Calculated properties

[PBEsol] BiBaAsO6 [P312, no. 149], lattice parameters set to SrBiAsO6 values: static ε_r = 12.4
[r2SCAN] GaO [Immm]: longest O bond length in the first coordination shell = 2.081 Å
[optB86b-vdW] Pb2Au2LiNaTe4 [P2, no. 3]: ΔH_f = -0.42 eV/atom
[HISS] Pt2CoSc3 [P4/mmm, no. 123]: mean atomic volume = 17.3 A^3/atom
[r2SCAN] wurtzite SiGe, external pressure of 4 GPa: calculated bandgap = 0.59 eV; vs experiment: Si0.5Ge0.5 (alloy, amorphous): optical gap 1.45 eV (film, hydrogenated a-Si,Ge:H, about 50 at.% Ge, glow discharge, Tauc plot)
[HSE06] PtCo2Ni [P4/mmm, no. 123]: bulk modulus B_0 = 157 GPa
[r2SCAN] cubic antiperovskite Mg3NSb: density = 4.228 g/cm^3, average nearest-neighbor distance = 2.352 Å, unit-cell edge length a = 4.344 Å, ⟨d_NN⟩ (Sb site, 12-fold coordination) = 3.072 Å
[PBEsol] chalcopyrite silver aluminium diselenide: calculated bandgap = 1.07 eV; vs experiment: band gap 2.55 eV
[PBEsol] tetragonal strontium tungsten oxide, -1.5% uniaxial strain parallel to [110]: static ε_r = 9.5; vs experiment: unstrained SrWO4 (I41/a): static permittivity 8.6 (powder, microwave permittivity measurement)
[r2SCAN] InZn2CuSr [Imm2, no. 44]: density = 6.248 g/cm^3, average nearest-neighbor distance = 2.695 Å, unit-cell edge length a = 4.354 Å, unit-cell parameter b = 4.363 Å, c-axis length = 11.10 Å, ⟨d_NN⟩ (Cu site, 5-fold coordination) = 2.583 Å
[PBEsol] A15 Ta3Ge [Pm-3n]: electronic density of states near the Fermi level (within about 0.2 eV) = 1.089 states/eV per atom
[PBEsol] Al2PtHf6 [P-62m, no. 189], external pressure of 4 GPa: lowest q = 0 optical phonon frequency ν_opt (minus sign if imaginary) = 83.83 cm-1
[LDA] Ti3SSe5 [P3m1, no. 156], external pressure of 2 GPa: electronic density of states near the Fermi level (within about 0.2 eV) = 0.332 states/eV per atom
[SevenNet-0 (machine-learned potential)] NbTiSi3C5 [P3m1, no. 156]: bulk modulus B_0 = 195 GPa
[PET-MAD-S 1.6 (machine-learned potential)] AgAuSc [I4mm, no. 107], +2% strain along [110], no Poisson relaxation: strain energy E_s = 4.228 meV per atom, uniaxial stress (tension positive) = 3.536 GPa
[r2SCAN] Ba2KSbO [P4/mmm, no. 123]: ΔH_f = -1.74 eV/atom
[rVV10] ZrOHI [R-3m]: mean atomic volume = 16.4 A^3/atom
[HSEsol] Zr2TiS3Se3 [P3m1, no. 156], lattice parameters set to HfZr2S3Se3 values: calculated bandgap = 1.05 eV
[PET-OMat-S (machine-learned potential)] Sn4CoMnCr6 [I4mm, no. 107]: ΔH_f = 0.30 eV/atom
[Stillinger-Weber (force field)] ZnCd3S3Te [Pm, no. 6]: bulk modulus B_0 = 62 GPa
[PBEsol] In2BiPO8 [Immm]: calculated bandgap = 0.00 eV
[AM05] Al3B3As4Sb2 [P3m1, no. 156]: calculated bandgap = 0.00 eV
[DD-r²SCANH] ZnMg5O6 [P4/mmm, no. 123]: calculated bandgap = 6.28 eV
[HSE06] MgTa2O6 (magnesium ditantalate) [Imm2, no. 44]: calculated bandgap = 4.53 eV; vs experiment: MgTa2O6 (P42/mnm): optical gap 4.28 eV (at an unstated temperature, from the absorption edge in transmission, on a single crystal)